With DFT (r2SCAN), we obtain for RbInH₂ (space group I4₁/amd) a volume of 23.2 Å^3/atom.
Calculations on LaIr₂B₂C (space group I4/mmm) with DFT-PBE yield a volume of 13.2 Å^3/atom.
With DFT (r2SCAN), we obtain for VCuSi2 (space group P4/nmm) a volume of 12.5 Å^3/atom.
Calculations on Na₅Ti₃O₈ (space group F222) with r²SCAN+U yield a volume of 10.8 Å^3/atom.
With DFT (r2SCAN), we obtain for Sc₂Pt₂In (space group P3m1) a volume of 20.1 Å^3/atom.
Calculations on Co₆IrPd (space group P6̄m2) with DFT (r2SCAN) yield a volume of 11.8 Å^3/atom.
With r²SCAN+rVV10, we obtain for PtF₂ (space group Immm) a volume of 12.5 Å^3/atom.
With r²SCAN+rVV10, we obtain for CsTaS₅ (space group P2₁) a volume of 27.5 Å^3/atom.
Calculations on V₃Mo₂F₁₂ (space group P3̄1m) with r²SCAN+U yield a volume of 14.8 Å^3/atom.
Calculations on BaMn(CO₃)F₂ (space group P6₃/m) with r²SCAN+U yield a volume of 12.9 Å^3/atom. Experimentally, BaMn(CO3)F2 (P63/m) has a volume of 12.95 Å³/atom (diffraction).
Calculations on CoCr5O9 (space group P-1) with r²SCAN+U yield a volume of 9.5 Å^3/atom.
Calculations on CsThBrCl₄ (space group Pnma) with DFT (r2SCAN) yield a volume of 38.4 Å^3/atom.
Calculations on YAuPb (space group F4̄3m) with DFT-PBE yield a volume of 26.8 Å^3/atom. When it is measured, the volume is 25.39 Å³/atom (diffraction).
Calculations on Cs₂CuSbBr₆ (space group P3m1) with HSEsol yield a volume of 36.7 Å^3/atom.
Calculations on TlAgTe (space group P2₁3) with r²SCAN+rVV10 yield a volume of 30.3 Å^3/atom. In the lab, TlAgTe (Pnma) shows a volume of 27.63 Å³/atom (diffraction).
Calculations on La₂Rh₅B₄ (space group Fmmm) with DFT-PBE yield a volume of 14.4 Å^3/atom. Measurements on it find a volume of 14.17 Å³/atom (diffraction).
With DFT (r2SCAN), we obtain for Pd(OH)₂ (space group C2) a volume of 9.0 Å^3/atom.
With r²SCAN+rVV10, we obtain for Ba₂H₂O (space group Pnma) a volume of 20.8 Å^3/atom.
With DFT (r2SCAN), we obtain for Cr2P (space group P-62m) a volume of 13.2 Å^3/atom. Measurements on Cr2P (Imm2) find a volume of 12.10 Å³/atom (diffraction).
With DFT (r2SCAN), we obtain for Ba₂CdH₆ (space group Fm3̄m) a volume of 15.2 Å^3/atom.
With DFT-PBE, we obtain for Li₇CuO₂(O₂)₄ (space group C2/m) a volume of 9.0 Å^3/atom.
With r²SCAN+rVV10, we obtain for Tl₂Cd₃Te₄ (space group I4̄2d) a volume of 32.5 Å^3/atom.
Calculations on Li6NBr3 (space group Fm-3m) with r²SCAN+rVV10 yield a volume of 17.7 Å^3/atom. Experiment gives it a volume of 17.59 Å³/atom (diffraction).
Calculations on CaNiRhP2 (space group I4/mmm) with DFT (r2SCAN) yield a volume of 15.0 Å^3/atom.
Calculations on Pd3Br2Cl4 (space group C2/m) with DFT (r2SCAN) yield a volume of 26.6 Å^3/atom.
Calculations on RbBrO3 (space group R3m) with DFT (r2SCAN) yield a volume of 18.0 Å^3/atom.
With r²SCANh, we obtain for K₃Li(NO₃)₄ (space group R3) a volume of 15.8 Å^3/atom.
With r²SCAN+rVV10, we obtain for Pb₂Fe₄O₈·H₂O (space group P1) a volume of 13.2 Å^3/atom.
Calculations on CuMn₂O₄ (space group C2/c) with DFT (r2SCAN) yield a volume of 10.3 Å^3/atom. In experiments on CuMn2O4 (Fd-3m), the volume is 10.25 Å³/atom (diffraction).
Calculations on YPt₂Sn (space group P6₃/mmc) with DFT (r2SCAN) yield a volume of 20.2 Å^3/atom.
With rev-vdW-DF2, we obtain for Ge2N2ICl (space group Pc) a volume of 22.2 Å^3/atom.
With vdW-DF-cx, we obtain for TiAs₂SeS₄ (space group C2) a volume of 21.7 Å^3/atom.